calcium ferrite-type SrIn2O4: theory against experiment

### Band gap
| source | value | notes |
|---|---|---|
| vdW-DF2 | 1.51 eV | calculated |
| HSE06 | 3.49 eV | calculated |
| r²SCAN's gap plus its shift to 300 K, by r²SCAN's harmonic phonons, and in part a learned potential's expansion of a structure that it relaxed and DFT didn't, on the r²SCAN structure | 2.00 eV | calculated |
| B3LYP | 3.61 eV | calculated |
| an optimally tuned hybrid with spin-orbit coupling, on the r²SCAN structure | 4.05 eV | calculated |
| HSE06+D3 | 3.69 eV | calculated |
| r²SCAN0, on the r²SCAN structure | 4.58 eV | calculated |
| r²SCANh | 3.44 eV | calculated |
| LDA | 2.13 eV | calculated |
| GW (G0W0@r²SCAN) | 3.86 eV | calculated |
| r2SCAN | 2.59 eV | calculated |
| AM05 | 2.00 eV | calculated |
| HSE06 with spin-orbit coupling, on the r²SCAN structure | 3.46 eV | calculated |
| r²SCAN+D3 | 2.65 eV | calculated |
| measured | 3.6 eV | tunnel structure |
| measured | 3.8 eV | optical gap, from a Tauc plot, at an unstated temperature, by diffuse reflectance, on a powder |
| measured | 3.67 eV | orthorhombic, powder, diffuse reflectance |

### Static dielectric constant
| source | value | notes |
|---|---|---|
| r²SCANh | 12.9 | calculated |
| r²SCAN+rVV10 | 12.9 | calculated |
| PBEsol | 14.55 | calculated |
| r2SCAN | 13.27 | calculated |
| measured | 12.3 | polycrystal, 96.5% dense, microwave dielectric measurement |

### Volume
| source | value | notes |
|---|---|---|
| LDA | 12.78 Å³/atom | calculated |
| r2SCAN | 13.29 Å³/atom | calculated |
| PBEsol | 13.2 Å³/atom | calculated |
| BEEF-vdW | 13.91 Å³/atom | calculated |
| PBE0 | 13.22 Å³/atom | calculated |
| AM05 | 13.26 Å³/atom | calculated |
| PBE | 13.75 Å³/atom | calculated |
| vdW-DF2 | 14.48 Å³/atom | calculated |
| r²SCAN+D4 | 13.19 Å³/atom | calculated |
| vdW-DF-cx | 13.27 Å³/atom | calculated |
| r²SCAN+D3 | 13.16 Å³/atom | calculated |
| rev-vdW-DF2 | 13.45 Å³/atom | calculated |
| HSE06 | 13.23 Å³/atom | calculated |
| r²SCAN+D3(BJ)-ATM | 13.2 Å³/atom | calculated |
| measured | 13.10 Å³/atom | diffraction |